First-principles data

| crystal | symmetry | case | method | remark | result | experimental value |
|---|---|---|---|---|---|---|
| BaO4Pb3 | Cmmm, orthorhombic | - | MACE-MPA-0 (machine-learned potential) | - | formation enthalpy -1.4 eV per atom | - |
| As2Ca4ClI | R-3m, rhombohedral | - | DFT-HSE06 | - | theoretical E_g (direct) 2.400 eV | - |
| Cu2FePt | I-4m2, tetragonal | - | EAM (force field) | - | G_Hill 43.14 GPa; Hill-averaged Young's modulus 118.5 GPa; second-order elastic constant C11 185.2 GPa; second-order elastic constant C12 121.8 GPa; second-order elastic constant C13 154.1 GPa; second-order elastic constant C33 183.7 GPa | - |
| HfZr7 | Immm, orthorhombic | +1.2% biaxial strain in the (100) plane | DFT-PBEsol | - | electronic density of states near the Fermi level (within about 0.2 eV) 1.108 states/eV per atom; strain-induced change in total energy 4.242 meV atom⁻¹; ⟨σ_∥⟩ (tension positive) 2.545 GPa | - |
| F6LiRb2Rh | Fm-3m, cubic | - | DFT-HSE06 | - | theoretical energy gap 4.4 eV | - |
| La2RuAlO6 | R-3 | - | DFT-PBEsol | - | magnetization M 0.1 μB per atom | - |
| C20H14N2S6 | P2_1/c, monoclinic | at 1.5 GPa | HSE06+D3(BJ) | - | volume per atom 11 Å³ per atom | C20H14N2S6 (P21/c) at ambient pressure: volume = 12.11 Å³/atom (271 K, diffraction) |
| LiNbO3-type MgTiO3 | R3c | +0.75% uniaxial strain along [1-100] | MGGAC | doubtful: the k-points may have missed a band edge, or a crossing of bands | electron effective mass m* 1.88 m₀ | - |
| Ba2O3Zn | Immm, orthorhombic | +2% uniaxial strain along [100] | PBEsol+D3(BJ) | - | volume per atom 17 Å³ per atom | unstrained Ba2O3Zn (C2/c): volume = 17.36 Å³/atom (diffraction) |
| GeNi9Pt2 | P4/mmm, tetragonal | - | r2SCAN+rVV10 | - | electronic density of states near the Fermi level (within about 0.4 eV) 0.985 states/eV per atom; spin polarisation of the electronic states near the Fermi level -59.14 %; highest spin moment of any atom 0.889 Bohr magnetons | - |
| Cu2GeSb2SiZr2 | P-4m2, tetragonal | - | DFT-PBEsol | - | electronic density of states near the Fermi level (within about 0.2 eV) 0.226 states/eV per atom; G_Hill 55.60 GPa; Hill-averaged Young's modulus 143.7 GPa; second-order elastic constant C11 196.3 GPa; second-order elastic constant C12 86.99 GPa; second-order elastic constant C13 89.41 GPa | - |
| AlIn2P2Sb | P-3m1, trigonal | - | DFT-PBEsol | - | volume per atom 21 Å³ per atom | - |
| GaMgZn | P6_3/mmc, hexagonal | - | DFT-PBEsol | - | bulk modulus B 61 GPa | - |
| PbSSnTe | P4/mmm, tetragonal | - | DFT-r2SCAN | - | volume per atom 30 Å³ per atom | - |
| CsF4P | C2, monoclinic | - | DFT (LDA) | - | theoretical E_g (direct) 4.307 eV | - |
| SrCa2Cr3Ni3P6 | F222 | at 3 GPa | DFT-HSE06 | - | electronic density of states near the Fermi level (within about 0.4 eV) 0.335 states/eV per atom | - |
| MgP2Sn2 | Cmc2_1, orthorhombic | - | DFT-PBEsol | - | ρ_calc 4.506 g/cc; avg. NN distance r_NN 2.594 angstrom; unit-cell edge length a 4.004 angstrom; lattice parameter b 13.91 angstrom; c-axis length 8.563 angstrom; mean first-shell distance ⟨R⟩ for the P site 2.940 angstrom | - |
| AgGe2Te3 | C2/c | +1% biaxial strain in the (010) plane | DFT-r2SCAN | - | electronic density of states near the Fermi level (within about 0.4 eV) 0.434 states/eV per atom; strain-induced change in total energy 1.347 meV atom⁻¹; ⟨σ_∥⟩ (tension positive) 0.936 GPa | - |
| BF15O3Te3 | P6_3/m, hexagonal | +3% biaxial strain in the (0001) plane, other dimensions held | HSE06+D3 | - | electron effective mass m* 1.17 m₀ | - |
| carbon diselenide | P4_2/mnm, tetragonal | - | DD-RSH-CAM | - | theoretical energy gap 4.1 eV | - |
| Li2CdPbO4 | P2/m | - | r2SCAN0 | - | theoretical energy gap 3.0 eV | - |
| AlCu4Ti5 | P4/mmm, tetragonal | on the lattice of Ti5Ru4Al | DFT-PBEsol | - | magnetization M 0.3 μB per atom | - |
| HfN4Ti2Y | P2/m, monoclinic | - | DFT-PBEsol | - | electronic density of states near the Fermi level (within about 0.2 eV) 0.370 states/eV per atom | - |
| Sr2Ti3O8 | C2/m | - | rigid-ion Morse (force field) | - | bulk modulus B 106 GPa | - |